r²SCAN, by a search for non-collinear orders predicts that Mn6Fe3Se10 [C222] has a M_tot (noncollinear) of 16 μB per formula unit. DFT-r2SCAN predicts that Cu4O5 [C2/c] has a volumetric mass density of 5.81 g/cc, an E_compound − E_competing phases of 76 meV per atom and an E_coh per atom of 3.92 eV/atom. r²SCAN+U predicts that Li2CoFe3O6 [C2] has a formation energy from the elements of -1.72 eV/atom. DFT-r2SCAN gives MnTi3N4 [P4/mmm] a net magnetization of 0.00 μB per atom. r²SCAN+rVV10 predicts that PbSnSeS [Pmc21] has a volumetric mass density of 6.85 g/cc, an E_compound − E_competing phases of 15 meV per atom and an E_coh per atom of 3.67 eV/atom. r²SCAN with spin-orbit coupling predicts that LuCuTe2 [P2/m] has a spin-orbit split-off energy ΔSO (r2SCAN) of 0.723 eV, a VB-edge spin splitting Δv from r2SCAN of 0.000 meV, a r2SCAN-calculated Rashba SOC parameter α of the VB edge of 0.00 eV Å, a CBM spin splitting (r2SCAN) of 0.000 meV and a r2SCAN Rashba coefficient αR at the CBM of 0.00 eV Å. DFT-r2SCAN gives LiV5O8 [R-3m] a volumetric mass density of 4.47 g/cc and an E_coh per atom of 5.98 eV/atom. HSEsol gives AgAuS [Cmcm] a volume of 21.4 A^3/atom. DFT-PBE gives FeTi2O5 [Cmcm] a maximum magnetic moment on an individual atom of 3.28 μB, a volume magnetization μ0M of 0.00 T and an energy advantage of parallel spin alignment over the best alternative arrangement of -47 meV per magnetic atom. DFT-r2SCAN gives the (221) surface of Cu3Ga [Pm-3m] an E_surf of 1.43 J/m^2. DFT-r2SCAN gives CsLiCd2Te3 [Pmm2] a formation energy from the elements of -0.87 eV/atom. DFT-r2SCAN gives TiCrGe [P-62m] (ISPIN = 1) a shear modulus of elasticity of 58.5 GPa and a tensile modulus of 158 GPa. r²SCAN+U predicts that CoMnTeO6 [P-421m] has a formation energy from the elements of -1.43 eV/atom. r²SCAN+U, with Eu³⁺ and U = 5 eV gives NaEu2BiO6 [R3] (U: 5, valence: 3) a position of the highest occupied 4f level (r2SCAN+U) of -3.2 eV and a lowest-lying empty 4f level position calculated with r2SCAN + Hubbard U of 2.4 eV. DFT-r2SCAN gives Ba6N3I2Cl [P-3m1] a formation energy from the elements of -1.37 eV/atom. DFT-r2SCAN gives 6R-calcium disilicide [R-3m] a shear modulus of elasticity of 43.9 GPa and a tensile modulus of 108 GPa. r²SCAN+rVV10 gives KLuAgTe4 [P4/nmm] a volumetric mass density of 6.76 g/cc, an E_coh per atom of 3.53 eV/atom and a DOS at EF of 0.251 per eV per atom. Experimentally, Y2Co7B3 (P6/mmm) has a saturation moment per atom of 0.1767 μB (polycrystal, 4.2 K, magnetisation to 9 T). DFT-r2SCAN gives Y2Co7B3 [P6/mmm] (remark: the magnetic order is undecided) a net magnetization of 0.47 μB per atom. r²SCAN+rVV10 predicts that I-copper tungsten sulfide [I-42m] has a net magnetization of 0.00 μB per atom. r²SCAN+rVV10 predicts that Rb7Ca2Y7Se16 [R3m] has a volume of 29.8 A^3/atom. DFT-HSE06 gives Ag2AuGaF6 [P21/c] a calculated Eg (direct) of 2.88 eV. DFT-r2SCAN gives TiCrAs [P4/nmm] a net magnetization of 0.00 μB per atom. DFT-r2SCAN predicts that Y4Rh4Si7 [Pmma] has a net magnetization of 0.00 μB per atom. DFT-r2SCAN predicts that silver(II) sulfate [Ibam] has a formation energy from the elements of -0.99 eV/atom. DFT-r2SCAN predicts that FePd4P [Cmcm] has a formation energy from the elements of -0.27 eV/atom. DFT-PBE predicts that Na(PF6)Ar [F-43m] has a volume of 17.1 A^3/atom. DFT-r2SCAN gives LuURh2 [Fm-3m] a formation energy from the elements of -0.69 eV/atom. Measurements on BaS2 (C2/c) find a density of 3.84 g/cm³ (YbS2 type, single crystal, X-ray density, X-ray diffraction). DFT-r2SCAN predicts that BaS2 [C2/c] has a volumetric mass density of 3.74 g/cc, an E_compound − E_competing phases of -8 meV per atom and an E_coh per atom of 4.32 eV/atom. DFT-r2SCAN predicts that MnAu3 [Pmmn] has a formation energy from the elements of -0.23 eV/atom. DFT-PBE gives YOsIrB2 [F222] a net magnetization of 0.00 μB per atom. DFT-PBE gives EuMgZn [Pnma] a net magnetization of 2.43 μB per atom. r²SCAN+rVV10 gives CsCdAuTe2 [Cmme] a shear modulus of elasticity of 8 GPa and a tensile modulus of 20 GPa.